Calculations on TaCdS$_2$ [P6$_3$/mmc] with r2SCAN, from the optical spectrum yield a Drude plasma energy ħω_p of 4.01 eV. Calculations on Nb$_2$Hg$_2$O$_6$Se [C2] (gap: HSE06, wavelength: 589, thickness: 500) with an independent-particle absorption spectrum (r2SCAN, shifted to HSE06's gap) yield a computed optical absorption edge minus bandgap of 0.22 eV, an index of refraction at 589 nm of 2.56 and an optical anisotropy Δn (589 nm) of 0.023. With the RPA on formation and cohesion (on PBEsol's orbitals), we obtain for SnPdMg [F-43m] a RPA cohesive energy of 3.23 eV per atom. Calculations on Be$_2$CuNi$_2$Si [P-3m1] with phonons alone in r2SCAN, at 300 K yield an electron λ$_{mfp}$ (300 K, r2SCAN) of 10.8 nm. With r²SCAN, we obtain for cubic antiperovskite Ca3GeO [Pm-3m] an enthalpy of formation of -1.75 eV per atom. Calculations on GaCuTi [P6$_3$/mmc] with r²SCAN yield a max. atomic moment of 0.54 μB, a saturation magnetisation μ_0M_s of 0.00 T, an absolute DOS spin polarization at E$_F$ of 0.0 % and a magnetic energy difference ΔE = E$_{other}$ − E$_{FM}$ (lowest-energy other order) of -6 meV per magnetic atom. Calculations on TlSbP$_2$S$_6$ [P2$_1$] with r2SCAN+rVV10 yield a computed band-gap energy of 2.15 eV. In experiments on it, the band gap is 2.34 eV (powder, diffuse reflectance). Calculations on CuNaTe [P4/nmm] with HSE yield a computed direct gap E$_g$^dir of 1.74 eV. With r2SCAN+rVV10, we obtain for Pb$_8$TlCs$_6$ [R-3] an enthalpy of formation of -0.29 eV per atom. With r²SCAN, we obtain for Li8PbO6 [R-3] a theoretical density of 4.33 g/cm3, an energy above the lowest-energy combination of other phases of -7 meV/atom and a crystal binding energy relative to isolated atoms of 4.01 eV per atom. With r²SCAN, we obtain for Sn$_3$Sr [P6$_3$/mmc] a theoretical density of 6.19 g/cm3, an energy above the lowest-energy combination of other phases of 68 meV/atom, a crystal binding energy relative to isolated atoms of 3.28 eV per atom and a DOS(E$_F$) of 0.42 per eV per atom. Calculations on TlNa$_3$Se [I4/mmm] with r2SCAN+rVV10 yield a spectral width of the transparent region above the lowest plasmon frequency of 0.14 eV, a bandwidth of hyperbolic dispersion of 1.78 eV, a metric chroma (C*) of 42, a CIE L* of 84, a red–green coordinate a* of -8 and a b* of 41. With r²SCAN, we obtain for tetragonal Na3PS4 [P-421c] a theoretical density of 2.22 g/cm3, an energy above the lowest-energy combination of other phases of -46 meV/atom and a crystal binding energy relative to isolated atoms of 3.36 eV per atom. When Na3PS4 (cubic, I-43m) is measured, the density is 2.2 g/cm³ (approximate value). With r2SCAN+rVV10, averaged at 300 K, we obtain for Hg$_2$AgAsBr$_2$ [I-42d] a mean hole effective mass m$_h$* of 1.24 m_e. With HSE, we obtain for ordered CrSeI$_{0.5}$Br$_{0.5}$ [Ama2] a computed band-gap energy of 0.60 eV. With r²SCAN, we obtain for BeP$_2$O$_6$ [P4$_3$2$_1$2] a theoretical density of 2.63 g/cm3, an energy above the lowest-energy combination of other phases of 19 meV/atom and a crystal binding energy relative to isolated atoms of 5.55 eV per atom. With HSE, we obtain for LaFrO$_2$ [P6$_3$/mmc] an ion-clamped dielectric constant of 3.84, a minimum optical vibrational frequency of 30 1/cm and a highest vibrational frequency of 437 1/cm. With HSE, we obtain for LaCN$_2$Cl [P2$_1$/m] a computed band-gap energy of 4.66 eV. With DD-r2SCANH with spin-orbit coupling, we obtain for LiCs$_2$PS$_4$ [Fddd] a computed band-gap energy of 5.23 eV. Calculations on Ni$_3$Na$_2$S$_4$ [Fmmm] (gap: HSE06, wavelength: 589, thickness: 500) with r2SCAN with independent particles and HSE06's gap, where absorption reaches 1 per μm (remark: by direct transitions alone, 0.50 eV above the indirect gap) yield an optical absorption edge taken at α = 1 μm⁻¹ of 2.20 eV. Calculations on MgCdPb [P4mm] with r2SCAN, for the best-conducting or the mean polarisation yield an energy of the first plasmon for the polarisation of highest conductivity or averaged over polarisations of 10.72 eV. With r²SCAN, we obtain for CuDyPbS$_3$ [Pnma] (temperature: 300) a r2SCAN-BTE phonon thermal conductivity at 300 K, maximised over all directions of 0.93 W/(m·K), an isotropic average of the lattice thermal conductivity tensor at 300 K without isotopic disorder (phonon Boltzmann equation, r2SCAN meta-GGA) of 0.62 W/(m·K), a relative weight of four-phonon processes in the scattering of heat-conducting phonons at 300 K (r2SCAN Boltzmann transport) of 27 % and a MFP below which phonons contribute 50% of κ$_{lat}$ at 300 K (r²SCAN, BTE) of 2.1 nm. With r²SCAN, we obtain for Li2MgCl4 [Pc] (remark: without LO-TO splitting) a maximum zone-center phonon frequency (no LO-TO splitting) of 382 1/cm. Calculations on Zr3TlC [Pm-3m] with r²SCAN yield a magnetization M of 0.00 μB per atom. With r2SCAN+rVV10, we obtain for HfSe$_2$I$_2$ [C2/m] (remark: without LO-TO splitting) a maximum zone-center phonon frequency (no LO-TO splitting) of 315 1/cm. With r2SCAN+rVV10, we obtain for beta-BiI [C2/m] a volume of 40.1 Å^3/atom. In experiments on BiI (C2/m), the volume is 39.78 Å³/atom (diffraction). Calculations on CaZnAl [Pnma] with r2SCAN, from the optical spectrum yield a Drude plasma energy ħω_p of 3.90 eV. With HSE, we obtain for Zn2In(BO3)Br2 [R3] a computed direct gap E$_g$^dir of 4.37 eV. With r²SCAN, we obtain for Zn$_2$Cu$_4$Pd [C2/m] an enthalpy of formation of -0.18 eV per atom. Calculations on monoclinic GeAs with r²SCAN yield an ion-clamped dielectric constant of 13.12. Calculations on Ti$_3$BaO$_6$ [C2/m] with r2SCAN+rVV10 yield a volume of 14.3 Å^3/atom. With r²SCAN, we obtain for Ga$_8$Pt$_4$Li [Pm-3m] a computed band-gap energy of 0.00 eV.